HSE06@PBE gives the (11-20) surface of MgZn3O4 (P3m1) (6.6 Å film) a calculated Eg (direct) of 3.479 eV. Experimentally, MgZn3O4 (alloy, P63mc) has a band gap of 3.83 eV (film, optical absorption).

r2SCAN gives a (101̄0)-oriented surface of trigonal hafnium tantalum carbide (HfTa₂C₃) (P3̄m1, no. 164) (8.3 Å thin film) a calculated bandgap energy of 0.00 eV.

PBE+D3(BJ) gives orthorhombic BrCl₃N₄Ti₄ (Fmm2, no. 42) a lowest Γ-point phonon frequency excluding acoustic modes (imaginary reported as negative) of 69.57 cm⁻¹.

MS2 predicts that tetragonal hafnium palladium nickel germanide (HfPdNi₂Ge₂) (P4mm, no. 99) has a calculated bandgap energy of 0.00 eV.

SevenNet-l3i5 (machine-learned potential) predicts that a (001)-oriented surface of titanium nitride (TiN) (6.3 Å thin film) has a surface energy γ of 1.64 J/m^2.

RPBE gives the point defect Au_Hg (site 1 of 3) in monoclinic Cd₃Hg₃STe₅ (Cm, no. 8) (substituted fraction x = 1/9) a calculated HOMO-LUMO energy gap ΔEHL of 0.000 eV.

LDA predicts that the (010) surface of Ti9Se2 (Pbam) (7.7 Å film) has an E_vac − EF of 3.62 eV.

rev-vdW-DF2 gives HfMoSe3Te (P3m1) an electronic density of states near the Fermi level (within about 0.4 eV) of 0.444 states/eV per atom.